Simulation summary

Task: estimate the GW (G0W0@PBEsol) result for wurtzite zinc sulfide.
Answer: theoretical band gap 3.41 eV
Experimentally, it has a band gap of 3.91 eV (2H, 2 K, gap at Gamma).

Q: What does revTPSS give for B2NAs (No. 115) (uniaxial strain ε = -3% along [110])?
A: The theoretical band gap is 0.00 eV.

Task: estimate the GW (G0W0@PBE) result for zinc blende indium phosphide (+0.75% biaxial strain parallel to (111)).
Answer: theoretical band gap 1.04 eV
In the lab, unstrained InP (F-43m) shows a band gap of 1.35 eV (300 K).

Q: What does PBE give for potassium telluride (K2Te) (No. 225) (at 1.5 GPa)?
A: The theoretical band gap is 2.47 eV.

Task: estimate the GW (G0W0@PBE) result for antifluorite lithium selenide (No. 225).
Answer: theoretical band gap 4.47 eV

Task: estimate the r2SCAN result for Ta2RuAl5 (P4/mmm).
Answer: theoretical band gap 0.00 eV

Q: What does PBE0 give for copper indium telluride (CuInTe2) (No. 122)?
A: The theoretical band gap is 1.35 eV.
As measured, it has a band gap of 1.06 eV.

Task: estimate the HSE06@PBE result for 2H delafossite silver aluminate (at 4 GPa).
Answer: theoretical band gap 2.93 eV
Experimentally, AgAlO2 (β, cristobalite type) at ambient pressure has a band gap of 2.95 eV.

Task: estimate the PBE+D4 result for B1 magnesium oxide (shear strain of +1.5% between the [001] and [110] directions).
Answer: theoretical band gap 4.62 eV
As measured, unstrained MgO (Fm-3m) has a band gap of 7.7 eV (approximate).

Q: What does r2SCAN give for Be2SeS (P-4m2) (3 + 3 superlattice)?
A: The theoretical band gap is 3.01 eV.

Q: What does mBJ give for cubic cadmium telluride?
A: The theoretical band gap is 1.80 eV.
Experimentally, it has a band gap of 1.44 eV (β, 300 K).

Q: What does PBEsol give for Cu3Sn (No. 221) (constrained to the Pt3Sn lattice)?
A: The theoretical band gap is 0.00 eV.
In the lab, unstrained Cu3Sn (phase not stated) shows a band gap of 0 eV (a metal, no gap).

Q: What does PW91 give for fcc platinum (uniaxial strain ε = -2.4% along [110])?
A: The theoretical band gap is 0.00 eV.
In experiments on unstrained Pt (Fm-3m), the band gap is 0 eV (a metal, no gap).

Task: estimate the GW (G0W0@PBE) result for B1 potassium fluoride (at 15 GPa).
Answer: theoretical band gap 11.25 eV
As measured, KF (rocksalt, Fm-3m) at ambient pressure has a band gap of 10.7 eV.

Q: What does HSE03 give for zircon-type LuPO4 (I41/amd)?
A: The theoretical band gap is 7.69 eV.
Experimentally, it has a band gap of 8.27 eV (approximate).

Task: estimate the PBE result for wurtzite zinc selenide (No. 186).
Answer: theoretical band gap 1.20 eV
When ZnSe (P63mc) is measured, the band gap is 2.8 eV (wurtzite, 0 K, direct).

Task: estimate the TPSS result for Al3PSb2 (P3m1) (on the lattice of Al3PAs2).
Answer: theoretical band gap 0.16 eV

Q: What does r2SCAN give for half-Heusler LiAlSi?
A: The theoretical band gap is 0.33 eV.

Task: estimate the GFN1-xTB (tight binding) result for silicon carbide (SiC) (No. 187) (-0.5% biaxial strain parallel to (0001)) (remark: doubtful: it relaxed to a cell whose proportions differ from the given one's by over 8%).
Answer: theoretical band gap 2.30 eV
Experimentally, unstrained SiC (phase not stated) has a band gap of 3.0 eV (indirect).

Task: estimate the LDA result for TaW2N3 (P-62m).
Answer: theoretical band gap 0.00 eV

Task: estimate the LDA result for NaTlO2 (No. 166) (-1% biaxial strain parallel to (0001)).
Answer: theoretical band gap 0.62 eV

Task: estimate the r2SCAN result for gold diantimonide (AuSb2) (No. 205).
Answer: theoretical band gap 0.00 eV
When it is measured, the band gap is 0 eV (a metal, no gap).

Q: What does PBE give for rock salt zirconium carbide (No. 225) (at 1.5 GPa)?
A: The theoretical band gap is 0.00 eV.

Task: estimate the HSE06@PBE result for MgHgS2 (No. 115).
Answer: theoretical band gap 2.13 eV